First-principles data

Crystal & Space group & System & Functional & Remark & Result & experiment \\
\hline
manganese selenide & P6$_{3}$/mmc, No. 194 & (10$\bar{1}$0) surface, 6.5 Å film & LDA & not the ground state & density of states within about 0.2 eV of the Fermi level 0.800 states/eV per atom; spin polarisation near the Fermi level -1.32 %; largest spin moment on one atom 3.540 μB & - \\
wurtzite gallium antimonide & - & (11$\bar{2}$0) surface, 6.5 Å film & PBEsol & - & mean distance to the nearest neighbour 2.633 Å; distance between the film's outermost nuclei 4.784 Å; shortest distance between two atoms 2.616 Å & - \\
La$_{2}$CuAl$_{7}$ & P4mm, No. 99 & substitutional Fe impurity at the Cu site, 1 in 4 & PBEsol & - & substitution energy 0.62 eV & - \\
CsCNS & Pnma, No. 62 & - & PBEsol & - & volume 25.6 Å³/atom & volume = 26.31 Å³/atom (diffraction) \\
AsBrCd$_2$ & P3m1 & (11-20) surface plane, 4.5 Å film & PBEsol & - & electron affinity 3.62 eV & - \\
SnGe$_{5}$Se$_{6}$ & Pm, No. 6 & neutral native Se interstitial, 24-atom cell & HSE06@PBE & doubtful: the step to a band edge, which was taken from another method's bands, may not hold here & theoretical widest gap near the Fermi level 0.467 eV; theoretical gap between filled and empty levels 0.467 eV & - \\
lithium nitride hydride & I4$_{1}$/a, No. 88 & (110) surface, 6.8 Å film & PBE+D2 & doubtful: it includes the strain energy of another functional's geometry & surface energy 1.06 J/m2 & - \\
BiSbSTe$_{2}$ & R3m, No. 160 & isolated sheet, 1 layer & PBE+D3(BJ) & doubtful & electron affinity 4.27 eV & - \\
CoNi$_{3}$Si$_{8}$ & P4/mmm, No. 123 & - & r2SCAN+rVV10 & - & density of states within about 0.4 eV of the Fermi level 0.151 states/eV per atom & - \\
GeSSe & Cc, No. 9 & substitutional Ga impurity at the Ge site, 25% Ga & PBE & - & lattice constant a 8.195 Å; lattice constant b 7.939 Å; lattice constant c 6.241 Å; mean distance from the doped site to its 4 nearest neighbours 2.400 Å; change in volume per atom -3.701 % & - \\
ZnHgSTe & R3m & - & Stillinger-Weber (force field) & - & volume 26.6 Å³/atom & - \\
ScAl$_{2}$BiO$_{6}$ & R3, No. 146 & - & PBEsol & - & volume 10.4 Å³/atom & - \\
L1₂-ordered AgPt$_{3}$ & - & - & PBEsol & - & density of states within about 0.4 eV of the Fermi level 0.870 states/eV per atom; shear modulus (Hill average) 74.86 GPa; Young's modulus (Hill average) 203.5 GPa; energy of mixing from Pt and Ag in the Fm-3m structure 27.64 meV/atom; Poisson's ratio (Hill average) 0.359; longitudinal speed of sound in a polycrystal 4.254 km/s & - \\
1T-PtSe2 & P-3m1 & sheet, 2 layers & r²SCAN & - & theoretical band gap 0.36 eV & PtSe2 (layered 1T, P-3m1): band gap = 0.6 eV (few layers, 2 layers, scanning tunneling spectroscopy) \\
In2Al3P2As3 & R3m & - & PBEsol & - & volume 23.8 Å³/atom & - \\
yttrium orthoaluminate & R$\bar{3}$c, No. 167 & (11$\bar{2}$0) surface, 10.6 Å film & PBE & - & surface energy 1.22 J/m2 & - \\